DFT results

| Crystal | Symmetry | Case | Method | Remark | Result | measured |
|---|---|---|---|---|---|---|
| Sc2SbSe (001) surface | Pmmn | - | DFT (r2SCAN) | - | vacuum work function 3.65 eV | - |
| Dy2Te4O11 | C2/c | - | hybrid DFT (HSE06) | - | ion-clamped dielectric constant 4.09; lowest optical phonon frequency at Γ 35 cm^-1; highest Γ-point phonon frequency including LO–TO splitting 837 cm^-1 | - |
| MgWF6 | R-3 | - | DFT (r2SCAN) | - | cell volume per atom 13.3 Å^3/atom | - |
| BaZnIn6 | P4/mmm | - | DFT (r2SCAN) | - | net magnetic moment μ 0.00 μB/atom | - |
| Ca2LaTaO6 (11-3) surface | Pc | - | DFT (r2SCAN) | - | specific surface energy 1.22 J m-2 | - |
| ZnAlON | Pmc21 | temperature: 300 | hybrid DFT (HSE06) | - | c-axis lattice thermal conductivity at 300 K from the Boltzmann transport equation with HSE06 26.74 W/m·K | - |
| AgCuCdSiTe4 | I-4 | - | DFT (r2SCAN) | - | phononic thermal conductivity κ_ph parallel to the crystallographic a axis at 300 K from the BTE at the r2SCAN level 2.21 W/m·K; κ_L along b at 300 K (r2SCAN, phonon BTE) 2.21 W/m·K; c-axis lattice thermal conductivity at 300 K from the Boltzmann transport equation with r2SCAN 1.90 W/m·K; phonon mean free path at 50% cumulative lattice thermal conductivity at 300 K (BTE, r2SCAN) 102.7 nm; κ_L (avg., isotopically pure, 300 K, r2SCAN-BTE) 2.13 W/m·K; fractional four-phonon contribution to the inverse lifetime of heat-carrying phonons at 300 K from Boltzmann transport theory at the r2SCAN level 18.7 % | - |
| Ge2Te3 | C2/m | temperature: 300 | HSE06+D3 | - | c-axis lattice thermal conductivity at 300 K from the Boltzmann transport equation with HSE06 0.56 W/m·K | - |
| Sc2O3 | R-3c | - | DFT (r2SCAN) | - | cell volume per atom 11.7 Å^3/atom | Sc2O3 (Ia-3): volume 11.96 Å³/atom (diffraction) |
| double perovskite NiMnSc2O6 | - | - | DFT (r2SCAN) | - | ΔE_f -2.78 eV atom⁻¹ | - |
| CuHg2AlTe4 | Pmn21 | - | hybrid DFT (HSE06) | - | calculated E_g (direct) 1.01 eV | - |
| CsCuZrSe3 | Cmcm | - | DFT (r2SCAN) | - | G-modulus 24 GPa; Young's modulus E 59 GPa | - |
| CdIn3Sb3Te | R3m | element: Te | r2SCAN+rVV10, harmonic | - | minimum optical phonon frequency at q = 0 (r2SCAN, imaginary given as negative) 34 cm^-1; frequency of the top phonon branch at Γ at the r2SCAN level, ignoring LO-TO splitting 183 cm^-1; DFT (r2SCAN) frequency of the lowest-lying period-doubling lattice mode (imaginary taken as negative) 26 cm^-1; softest unstable phonon frequency calculated with the r2SCAN functional (negative, or 0 if there is none) 0 cm^-1; upper limit of the r2SCAN phonon spectrum 189 cm^-1; mode-averaged phonon frequency ω_avg from the r2SCAN meta-GGA 112 cm^-1 | - |
| ZnIn2GeAs4 | I-42m | temperature: 300, grain: 20, mass of: Zn, mass: 112.4 | Boltzmann equation in r2SCAN+rVV10, with Zn's mass set to 112.4 | - | κ_l,avg (300 K, BTE, r2SCAN, mass of one element modified) 12.05 W/m·K; largest principal value of the r2SCAN BTE lattice thermal conductivity tensor at 300 K with the mass of one element artificially altered 12.27 W/m·K; lowest directional κ_L at 300 K (r2SCAN, phonon BTE, mass of one element altered) 11.62 W/m·K; κ_L,max/κ_L,min at 300 K (r²SCAN, BTE, mass of one element modified) 1.06; isotopically pure average lattice thermal conductivity at 300 K (r2SCAN, BTE, one element's mass changed) 12.23 W/m·K; average frequency-normalised phonon broadening at 300 K from Boltzmann transport in r2SCAN with a modified mass for one element 1.02 % | - |
| SrNiSn2 | Cmcm | - | r2SCAN+rVV10 | - | cell volume per atom 24.0 Å^3/atom | - |
| LiMgNi2Ga2 | P-3m1 | - | r2SCAN, with independent particles | - | k_film(248 nm) 2.57; film n at 248 nm 1.84 | - |
| BaSn3O4 | P-62c | - | r2SCAN+rVV10 | with spin-orbit coupling | decomposition energy (negative if stable) 51 meV atom⁻¹ | - |
| inverse spinel magnesium orthostannate | Imma | - | DFT (r2SCAN) | - | ρ_calc 4.76 g/cm³; decomposition energy (negative if stable) 10 meV atom⁻¹; cohesive energy E_c 5.08 eV atom⁻¹ | Mg2SnO4 (Fd-3m): density 4.74 g/cm³ |
| CuGaSeS | I212121 | - | strained cells' levels (r2SCAN, without spin-orbit coupling) | - | DP constant for holes 1.8 eV | - |
| LiZnBO3 | Cc | temperature: 300, grain: 20, mass of: Zn, mass: 9.0 | Boltzmann equation in r2SCAN, with Zn's mass set to 9 | - | coherence fraction κ_C/(κ_P + κ_C) at 300 K from r2SCAN BTE calculations with one element's mass modified 9.61 %; Γ_4ph/Γ_total of heat-carrying phonons at 300 K (r2SCAN, BTE, mass of one element changed) 16.3 %; mean free path above which phonons carry half of the heat at 300 K (Boltzmann transport equation, r²SCAN, altered mass for one element) 24.6 nm; a-axis lattice thermal conductivity κ_lat at 300 K with mass substitution on one element (r2SCAN, phonon BTE) 8.48 W/m·K; κ_l,b (300 K, BTE, r2SCAN, mass substitution on one element) 6.87 W/m·K; κ_L along c at 300 K (r2SCAN BTE, mass of one atomic species changed) 5.18 W/m·K | - |
| Sr2Sn3O8 | P63mc | - | DFT (r2SCAN) | - | ΔE_f -2.21 eV atom⁻¹ | - |
| CaMg4Zn | Pmma | (001) surface | DFT (PBEsol) | - | specific surface energy 0.74 J m-2 | - |
| Sr5Ti2N6 | C2/c | - | r2SCAN+rVV10 | - | bulk modulus 75 GPa | - |
| Pb2P3O10 | Cm | - | DFT (r2SCAN) | - | cell volume per atom 13.3 Å^3/atom | - |
| GaAsS3 | Cmc21 | (010) surface | r2SCAN+rVV10 | - | VBM depth below vacuum 5.74 eV | - |
| Sc2BeSi3 | Fmmm | - | DFT (r2SCAN) | - | ρ_calc 3.24 g/cm³; decomposition energy (negative if stable) 29 meV atom⁻¹; cohesive energy E_c 4.90 eV atom⁻¹; density of states at the Fermi energy 0.17 per eV per atom | - |
| SiTeS | C2/m | - | r2SCAN+rVV10 | - | cell volume per atom 29.8 Å^3/atom | - |
| Mg3Au2Zn | Cmmm | - | DFT (r2SCAN) | - | net magnetic moment μ 0.00 μB/atom | - |
| LaIr5 | P6/mmm | - | optB86b-vdW | - | net magnetic moment μ 0.00 μB/atom | - |
| MgBeSn2As4 | I-4 | - | hybrid DFT (HSE06) | - | N_v*K* (electrons, HSE06) 1.8; m_e* (HSE06, lightest direction) 0.17 m_0; HSE06 conduction-band effective mass in the heavy-mass direction 0.28 m_0; minimum same-k energy spacing from the lowest conduction band to the next near the conduction band minimum in HSE06 0.39 eV; assured n-type complexity factor calculated with the HSE06 hybrid functional 0.9; assured DOS mass m_d* for electrons from HSE06 0.12 m_0 | - |
| SnGeSi2 | I-42d | - | hybrid DFT (HSE06) | - | calculated band gap E_g 1.05 eV | - |
| Cu2CdSiSe4 (230) surface | Pmn21 | - | DFT (r2SCAN) | perhaps lowered by a distortion | specific surface energy 0.30 J m-2 | - |